At the r2SCAN+D4 level, Fe2Ge3 [P-4c2, tetragonal] shows a lattice parameter a of 5.547 Å and a lattice constant c of 8.982 Å. When it is measured, a = 5.599, c = 8.953 Å (single crystal, 298 K, single-crystal X-ray diffraction).
According to vdW-DF2, Ru3Sn7 [Im-3m, cubic] has a lattice parameter a of 9.816 Å. When it is measured, a = 9.35 Å (D8f).
At the AM05 level, K2WO4 [C2/m] shows a lattice parameter a of 12.468 Å, a unit-cell edge length b of 6.209 Å, a lattice constant c of 7.620 Å and a ∠(a, c) of 116.23 degrees. In the lab, it shows a = 12.39, b = 6.105, c = 7.56 Å (crystal structure determination, on the paper's own axes).
At the B3LYP level, zinc aluminate spinel [Fd-3m, cubic] shows a lattice parameter a of 8.134 Å. In the lab, it shows a = 8.1 Å (H1_1 (spinel type), diffraction).
At the SCAN level, ZrSnS3 [Pnma, orthorhombic] shows a lattice parameter a of 9.404 Å, a unit-cell edge length b of 3.741 Å and a lattice constant c of 13.997 Å. As measured, ZrSnS3 (Pnma) has a = 9.188, b = 3.717, c = 13.839 Å (diffraction, on the paper's own axes).
According to PBE0, titanite-type CaSi2O5 has a lattice parameter a of 6.366 Å, a unit-cell edge length b of 8.381 Å, a lattice constant c of 6.572 Å and a ∠(a, c) of 113.60 degrees. When CaSi2O5 (C2/c) is measured, a = 6.342 Å (single crystal, single-crystal X-ray diffraction at room pressure, on the paper's own axes).
At the RPBE level, K2Mo2O7 [P-1] (remark: it relaxed far from the starting structure) shows a lattice parameter a of 7.518 Å, a unit-cell edge length b of 7.680 Å, a lattice constant c of 7.951 Å, a lattice angle α of 75.96 degrees, a ∠(a, c) of 72.13 degrees and a γ of 87.46 degrees.
According to LAK, NaSb [P21/c, monoclinic] has a lattice parameter a of 6.898 Å, a unit-cell edge length b of 6.353 Å, a lattice constant c of 12.704 Å and a ∠(a, c) of 117.51 degrees. Experiment gives it a = 6.8, b = 6.34, c = 12.48 Å (experimental cell quoted from Crystal Structures 1, on the paper's own axes).
According to HSE06+D3, Mo3Sb7 [Im-3m] has a lattice parameter a of 9.390 Å. In experiments on it, a = 9.568 Å (polycrystal, diffraction).
According to SCAN, beryl (Be3Al2Si6O18) has a lattice parameter a of 9.197 Å and a lattice constant c of 9.193 Å. Experiment gives it a = 9.23, c = 9.19 Å (beryl).
At the r²SCAN level, delta-Er2S3 [P21/m] shows a lattice parameter a of 10.077 Å, a unit-cell edge length b of 3.975 Å, a lattice constant c of 17.489 Å and a ∠(a, c) of 98.64 degrees.
According to GGA-PBEsol, Rb3Ti3O(PO4)3(P2O7) [Pca21] has a lattice parameter a of 18.384 Å and a lattice constant c of 14.860 Å. When it is measured, a = 18.297, b = 6.304, c = 14.794 Å (orthorhombic, single crystal, 296.15 K, single-crystal XRD, on the paper's own axes).
At the vdW-DF2 level, famatinite-type Cu3SbSe4 shows a lattice parameter a of 5.933 Å and a lattice constant c of 11.812 Å. When it is measured, a = 5.654, c = 11.256 Å (298 K).
According to BLYP, orthorhombic strontium hafnate [Pnma, orthorhombic] has a lattice parameter a of 5.900 Å, a unit-cell edge length b of 8.295 Å and a lattice constant c of 5.852 Å. As measured, it has a = 4.069 Å (perovskite, pseudocubic cell, on the paper's own axes).
According to BEEF-vdW, trigonal tellurium has a lattice parameter a of 4.668 Å and a lattice constant c of 5.952 Å. Measurements on it find a = 4.457, c = 5.926 Å (hexagonal A8).
At the GGA-PBEsol level, K2Ce(PO4)2 [I41/amd] shows a lattice parameter a of 6.842 Å and a lattice constant c of 17.758 Å. As measured, it has a = 7.032, c = 16.68 Å (diffraction).
According to HSE06+D3, AsSeI [P21/c] has a lattice parameter a of 8.613 Å, a unit-cell edge length b of 3.980 Å, a lattice constant c of 12.658 Å and a ∠(a, c) of 130.04 degrees.
At the r2SCAN+rVV10 level, Eu3Fe5O12 [Ia-3d] shows a lattice parameter a of 12.436 Å. Experiment gives it a = 12.498 Å (garnet).
According to rVV10, K2ZnSn2Se6 [P4/ncc] has a lattice parameter a of 8.212 Å and a lattice constant c of 19.907 Å. Experimentally, K2ZnSn2Se6 (P4/ncc) has a = 8.151, c = 19.57 Å (293 K, diffraction).
According to AM05, chalcopyrite CdGeP2 [I-42d] has a lattice parameter a of 5.718 Å and a lattice constant c of 10.855 Å. Experimentally, it has a = 5.741, c = 10.775 Å (chalcopyrite, 298 K).
At the revPBE+D3 level, ordered Ba0.9Sr0.1TiO3 [P4, tetragonal] shows a lattice parameter a of 8.874 Å and a lattice constant c of 8.152 Å.
According to vdW-DF-cx, YAB (YAl3(BO3)4) [R32] has a lattice parameter a of 9.328 Å and a lattice constant c of 7.218 Å. In the lab, it shows a = 9.295, c = 7.243 Å (huntite type, single crystal, X-ray diffraction).
According to revTPSS, rock-salt CaS [Fm-3m] has a lattice parameter a of 5.695 Å. In experiments on CaS (Fm-3m), a = 5.69 Å (powder, X-ray diffraction).
According to r²SCAN, Ba2YInTe5 [Cmc21, orthorhombic] has a lattice parameter a of 4.565 Å, a unit-cell edge length b of 20.475 Å and a lattice constant c of 14.324 Å. In the lab, it shows a = 4.514, b = 20.087, c = 14.093 Å (153 K, diffraction, on the paper's own axes).
At the r²SCAN level, strontium hydroxide (Sr(OH)2) [Pnma, orthorhombic] shows a lattice parameter a of 9.836 Å, a unit-cell edge length b of 3.913 Å and a lattice constant c of 6.039 Å.
At the GGA-PBE level, B11 ZrAg [P4/nmm] shows a lattice parameter a of 3.497 Å and a lattice constant c of 6.639 Å. Experimentally, it has a = 3.47 Å (TiCu type (B11)).
At the optB86b-vdW level, CdCl2-type cobalt chloride shows a lattice parameter a of 3.485 Å and a lattice constant c of 17.147 Å. Experiment gives it a = 3.54 Å (CdCl2 type).
At the GGA-PBE level, rock-salt strontium selenide shows a lattice parameter a of 6.296 Å. When it is measured, a = 6.246 Å (rock salt).
According to LAK, thulium(III) sulfide (Tm2S3) [Ia-3, cubic] has a lattice parameter a of 12.596 Å. In the lab, it shows a = 12.489 Å (diffraction).
According to HSE06+D3, Ag2GeS3 [Cmc21, orthorhombic] has a lattice parameter a of 11.653 Å, a unit-cell edge length b of 6.981 Å and a lattice constant c of 6.356 Å. In the lab, it shows a = 11.791, b = 7.079, c = 6.344 Å (diffraction, on the paper's own axes).
At the r2SCAN+D3 level, LaAu [Pnma, orthorhombic] shows a lattice parameter a of 7.575 Å, a unit-cell edge length b of 4.840 Å and a lattice constant c of 5.908 Å. Measurements on it find a = 7.605 Å (single crystal, 295 K, single-crystal X-ray diffraction, on the paper's own axes).
According to GGA-PBEsol, dicalcium nitride (Ca2N) [R-3m, rhombohedral] has a lattice parameter a of 3.557 Å and a lattice constant c of 19.052 Å. As measured, it has a = 3.627, c = 18.972 Å (298 K, diffraction).